DFT-LDA gives the (11-20) surface plane of BiNaTe<sub>2</sub> [R3m] (10.5 Å film) an EA of 4.28 eV.
mBJ predicts that neutral magnesium on the titanium site (MgTi) in Mg<sub>2</sub>O<sub>6</sub>SiTi [R3] (40-atom cell) has a total spin moment per cell of 2 Bohr magnetons and a highest spin moment of any atom of 0.443 Bohr magnetons.
DFT (PBEsol) predicts that the (11-20) surface plane of Ba<sub>2</sub>Si<sub>6</sub>Sr [P-3m1] (8.0 Å film) has a computed VBM–CBM gap of 0.00 eV.
DFT (PBEsol) gives the (110) surface of BeFeNiSi [F-43m] (7.6 Å film) (remark: doubtful) a workfunction of 5.13 eV.
HSE06 hybrid DFT predicts that the (11-20) surface plane of AsClMg<sub>2</sub> [R3m] (8.7 Å film) has an ionization potential (IP) of 5.71 eV.
PW91 gives a (010) film of ordered Mg<sub>0.5</sub>Zn<sub>0.5</sub>O (about 11 Å thick ({10-10} on the underlying hexagonal axes), with Cd for the outermost Mg) an ionization potential (IP) of 5.14 eV.
DFT-LDA gives neutral antimony on the aluminum site (SbAl) in ordered In<sub>0.5</sub>Al<sub>0.5</sub>Sb [P-4m2] (32-atom cell, from the pure elements) (remark: doubtful: it includes the strain energy of another functional's geometry) an E<sub>form</sub> of 1.55 eV.
DFT (PBEsol) predicts that the (001) surface plane of orthorhombic chromium monoboride (7.2 Å film) (remark: doubtful) has a near-Fermi-level density of states (DOS, window half-width ≈ 0.2 eV) of 0.988 states/eV per atom.
DFT-LDA predicts that Al5As4Sb [R3m] has a computed VBM–CBM gap of 0.54 eV.
DFT (PBEsol) predicts that the (11-20) surface plane of Ga<sub>2</sub>NP [P3m1] (7.1 Å film) (remark: doubtful: it includes the strain energy of another functional's geometry) has an E<sub>surf</sub> of 0.58 J m⁻².
DFT (PBEsol) gives CdMgO<sub>4</sub>SnZn [Pmmm] an average volume per atom of 12.3 Å³ per atom.
TPSS gives the (010) surface of Pb2SnS3 [P21/m] (6.3 Å film) (remark: doubtful: it includes the strain energy of another functional's geometry) an E<sub>surf</sub> of 0.41 J m⁻².
DFT (PBEsol) predicts that titanium at the bismuth position (TiBi) (site 1 of 3) in a sheet of Bi<sub>3</sub>SbSe<sub>3</sub>Te<sub>3</sub> (1 in 6) (remark: doubtful) has a workfunction of 4.69 eV.
DFT (PBEsol) gives a (0001) film of silicon nitride (about 7 Å thick, with As for the outermost N) an EA of 4.18 eV.
DFT (PBEsol) gives ZnCd3S4 [P-43m] a formation energy referenced to the F-43m phases of CdS and ZnS of 9.507 meV atom⁻¹.
DFT (PBE) predicts that beryllium at the aluminum position (BeAl) (next to 4 As) in Al<sub>3</sub>As<sub>2</sub>P [I-4m2] (1 in 15) has a substitutional energy of 1.40 eV.
DFT (PBEsol) gives LiBeIrCu [F-43m] a near-Fermi-level density of states (DOS, window half-width ≈ 0.4 eV) of 0.259 states/eV per atom.
DFT (PBEsol) gives CaO<sub>6</sub>PbTiZr [Pm] a low-frequency dielectric constant of 40.6.
DFT (PBEsol) predicts that Zr substituting for Y in YSc2InN4 [I-4m2] (1 in 4) has a substitutional energy of -0.43 eV.
LAK gives Zr3GeO8 [I-42m] a computed widest DOS gap near the Fermi level E<sub>F</sub> of 4.693 eV and a computed ε(lowest unoccupied) − ε(highest occupied) of 4.693 eV.
r²SCAN+rVV10 gives S<sub>2</sub>SeSn<sub>3</sub> [Fmmm] an average volume per atom of 25.0 Å³ per atom.
AM05 gives zinc-blende silicon carbide an average volume per atom of 10.3 Å³ per atom. Experiment gives it a volume of 10.35 Å³/atom (diffraction).
PBE+D3(BJ) gives a neutral silver monovacancy (VAg) in AgLi<sub>3</sub> [Fm-3m] (32-atom cell) a near-Fermi-level density of states (DOS, window half-width ≈ 0.4 eV) of 0.368 states/eV per atom.
r2SCAN meta-GGA gives Al<sub>12</sub>NbTaTi<sub>2</sub> [Pmmm] a lattice parameter along the a axis of 3.824 Å, a lattice parameter b of 7.647 Å and a c lattice constant of 8.565 Å.
DFT (PBE) gives the (10-10) surface plane of wurtzite magnesium telluride (15.8 Å film) (remark: doubtful: it includes the strain energy of another functional's geometry) an E<sub>surf</sub> of 0.29 J m⁻².
PET-OMat-S+D3(BJ) (machine-learned potential) gives a sheet of PTe<sub>3</sub>Zn [C2/m] (1 layer) a formation energy per atom of 0.06 eV per atom.
r2SCAN meta-GGA gives Na3LiH4 [Pm-3m] a harmonic average of the effective mass of holes over crystal directions of 1.070 m_0, a modulus of rigidity (Hill average) of 24.76 GPa, an E<sub>VRH</sub> of 56.97 GPa, a max. Γ phonon freq. (computed cell) of 951.2 cm⁻¹, a VRH Poisson's ratio of 0.150 and an aggregate compressional wave velocity V<sub>P</sub> of 6.738 km/s.
PBE+D3(BJ) predicts that a neutral selenium monovacancy (VSe) (site 4 of 4) in MoS<sub>2</sub>Se<sub>2</sub>W [P3m1] (36-atom cell) has a mean outward displacement of first-shell atoms from the defect site of -0.028 Å and a maximum atomic displacement in the host lattice of 0.037 Å.
HSE06 hybrid DFT predicts that ordered MoSe<sub>0.5</sub>Te<sub>1.5</sub> [Pmn2<sub>1</sub>] has a computed VBM–CBM gap of 1.14 eV.
DFT (PBE) gives the (010) surface of W3Mo2 [Fmmm] (9.0 Å film) an E<sub>surf</sub> of 3.08 J m⁻².
r2SCAN meta-GGA gives a neutral Cs interstitial in CsCu2I3 [Cmcm] (24-atom cell, from the pure elements) (remark: doubtful: it includes the strain energy of another functional's geometry) an E<sub>form</sub> of 0.25 eV.
EAM (force field) gives the (10-10) surface plane of AlMg [R-3m] (9.6 Å film) an E<sub>surf</sub> of 0.65 J m⁻².